DFT results

Within TASK, the (0 1 0) surface plane of HfAu5 (space group Cmmm) (12.0 Å thick layer) is found to have an E_vac − E_F of 4.55 eV. The (1 1 0) surface plane of Ag7Cu3 (space group P4/mmm) (4.0 Å thick layer) was studied in r2SCAN+rVV10, where its calculated band gap E_g equals 0.00 eV. Within DFT-PBEsol, Mg3SnSe4 (space group I-42m) is found to have a ΔH_f of -0.91 eV atom⁻¹. Within DFT-r2SCAN, ζ-Nb2O5 is found to have a conduction-band effective mass of 1.25 mₑ. Experimentally, Nb2O5 (phase not stated) has an electron mass of 3 m_e (density-of-states). Within DFT-r2SCAN, the neutral point defect V_Sc (next to 6 Se) in ScSbSe2Te (space group P1) (pure-element reservoirs, 30-atom supercell) (remark: doubtful: it includes the strain energy of another functional's geometry) is found to have an E_form of 5.65 eV. Within DFT (LDA), the (0 1 0) surface plane of CsZnInP2 (space group C2/m) (4.2 Å thick layer) (remark: doubtful: it includes the strain energy of another functional's geometry) is found to have a surface formation energy of 0.50 J m⁻². Within optB86b-vdW, the (1 1 0) surface plane of YTaN2O (space group Pmc2_1) (6.3 Å thick layer) is found to have an electron affinity (EA) of 4.01 eV. Within DFT-PBEsol, Nb2Sn3 (space group Cmce) is found to have a compression modulus of 124 GPa. Within DFT-HSE06, BaPbSrCaTe4 (space group P2/m) is found to have a volume of 37.3 Å³/atom. Within DFT (LDA), the (1 1 1) surface plane of Sc6Sn2N (space group Fm-3m) (5.1 Å thick layer) (remark: doubtful: it includes the strain energy of another functional's geometry) is found to have a surface formation energy of 1.37 J m⁻². Within r2SCAN+D3(BJ), a sheet of HfSeTe (space group Cm) (2 layers) is found to have a cleaving energy of 0.34 J m⁻². A neutral Ga vacancy (site 3 of 3) in In4Ga3PAs6 (space group P1) (28-atom cell, from the pure elements) was studied in WC (remark: doubtful: it includes the strain energy of another functional's geometry), where its E_form equals 3.17 eV. Within DFT-r2SCAN, C substituting for B in YB6 (space group Pm-3m) (1 in 24) is found to have a D(E) averaged from about 0.4 eV below to about 0.4 eV above E_F of 0.123 states/eV per atom. The (0 1 0) surface plane of Cu2HgSiSeTe3 (space group Cm) (4.3 Å thick layer) was studied in DFT-r2SCAN (remark: doubtful: the cells may differ in a second way, such as a distortion that only some of them made, so their differences needn't come from the stated change), where its IP equals 5.42 eV. The neutral point defect C_i in Pt2Cu3 (space group C2/m) (30-atom simulation cell) was studied in MS0, where its D(E) averaged from about 0.4 eV below to about 0.4 eV above E_F equals 0.579 states/eV per atom. Within DFT-r2SCAN, the (1 1 0) surface plane of GeSi3 (space group I-42d) (7.8 Å thick hydrogen-passivated film) is found to have an IP of 4.80 eV. Within r2SCAN+D3(BJ), the point defect N_S (site 2 of 3) in Ta3MoS6Se2 (space group Imm2) (1/12 substitution) is found to have a substitution energy E_sub of 1.33 eV. The neutral point defect Li_i in NbVI6 (space group P-31m) (24-atom simulation cell) was studied in N12 (remark: doubtful: the moment doesn't fit the electron count, so bands are partly filled on this k-mesh), where its net magnetic moment of the simulation cell (spin only) equals 9.51 Bohr magnetons and its largest on-site spin moment equals 2.130 Bohr magnetons. Within DFT-PBEsol, the neutral point defect La_i in La3Pt2Zn4 (space group C2/m) (27-atom simulation cell) is found to have a D(E) averaged from about 0.4 eV below to about 0.4 eV above E_F of 0.707 states/eV per atom. Within DFT (LDA), ZnSnO3 (space group R-3c) is found to have a calculated band gap E_g of 1.31 eV. Experimentally, ZnSnO3 (R-3) has a band gap of 3.7 eV (powder, optical absorption). The (0 1 0) surface plane of ZnTe (space group Pmmn) (13.2 Å thick layer) was studied in DFT-HSE06, where its electron affinity (EA) equals 3.13 eV. In the lab, ZnTe (zincblende, F-43m) shows an electron affinity of 3.53 eV. The point defect Ga_Cd (next to 1 S and 3 Te) in Cd3Zn5S2Te6 (space group Cm) (1/6 substitution) was studied in r2SCAN+rVV10 (remark: doubtful: it includes the strain energy of another functional's geometry), where its substitution energy E_sub equals 0.93 eV. P substituting for S (next to 1 Ag, 1 Ge and 2 Rh) in AgRhGeS4 (space group Imma) (1 in 16) was studied in r2SCAN+D3(BJ)-ATM (remark: doubtful), where its net magnetic moment of the simulation cell (spin only) equals 0.483 Bohr magnetons and its largest on-site spin moment equals 0.089 Bohr magnetons. Within SOGGA, Ba2V2Ni2AsP3 (space group C2) is found to have a net magnetic moment μ of 0.20 μB per atom.